Simulation summary

MACE-MPA-0 (machine-learned potential) gives B4C2SeS (#82) a volume of 10 Å³/atom. r2SCAN meta-GGA gives YRh2B2C (#69) a volume of 12 Å³/atom. HSE06 hybrid DFT gives α-vanadium pentoxide (remark: doubtful: it relaxed to a cell whose proportions differ from the given one's by over 8%) a volume of 14 Å³/atom. As measured, it has a volume of 12.80 Å³/atom (292 K, diffraction). MACE-MPA-0 (machine-learned potential) predicts that SeO3 (P6322) has a volume of 10 Å³/atom. In the lab, SeO3 (P-421c) shows a volume of 15.32 Å³/atom (diffraction). DFT (PBEsol) predicts that MgZnBiSbN4 (Pc) has a volume of 15 Å³/atom. DFT (PBEsol) gives Li3ScBi2 (#12) a volume of 20 Å³/atom. PET-OMat-S+D3(BJ) (machine-learned potential) gives Ga2TeSe (#62) a volume of 28 Å³/atom. r²SCAN+rVV10 gives SrGe2I3Br3 (#8) a volume of 35 Å³/atom.